Calculated properties

[PBE] ordered Sr₀.₅Ca₀.₅HfO₃ (Fm-3m), lattice parameters set to SrCaTi₂O₆ values: conduction-band effective mass = 0.45 mₑ
[PBE] 4H-Ge (P6₃/mmc) (remark: without LO-TO splitting): maximum zone-center phonon frequency (no LO-TO splitting) = 276 cm⁻¹ [measured: Ge (diamond cubic, Fd-3m): highest zone-centre phonon = 300.5 cm⁻¹ (300 K, micro-Raman spectroscopy)]
[PBE] zinc-blende ZnS: formation enthalpy = -0.8 eV atom⁻¹ [measured: formation enthalpy = -202.9 kJ/mol, or -1.051 eV/atom (sphalerite, 298 K)]
[PET-MAD-S 1.6 (machine-learned potential)] nickeline (NiAs) (P6₃/mmc), under an applied pressure of 2.5 GPa: wavenumber of the lowest-lying optical phonon at the Brillouin zone centre (negative if imaginary) = 121.1 cm⁻¹
[PET-OMat-S (machine-learned potential)] GaAl₂As₃ (Cmcm): mean atomic volume = 23 Å^3/atom
[PBE+D3] AlCl3 (C2/m), +1.5% biaxial strain in the (001) plane, other dimensions held: strain energy per atom = 3.016 meV atom⁻¹, mean in-plane stress σ∥ (positive = tensile) = 1.345 GPa
[PBE] W₂AuAl₅ (P4/mmm), (001) biaxial strain, ε = +1%: strain perpendicular to the (001) plane = -0.586 %
[HSE06] AlBP2 (P3m1): calculated energy band gap = 1.1 eV
[r2SCAN] Ca2AsF (P-3m1): formation enthalpy = -2.0 eV atom⁻¹
[GFN1-xTB (tight binding)] NaCl-type AgI: calculated Eg^dir = 3.276 eV [measured: AgI (P63mc): band gap = 2.8 eV]
[B3LYP] SnZnO₂ (C2/m): calculated Eg^dir = 2.397 eV
[PET-OMat-S (machine-learned potential)] Mg₂ZnO₃ (P-3m1), (0001) biaxial strain, ε = +1%: mean atomic volume = 10 Å^3/atom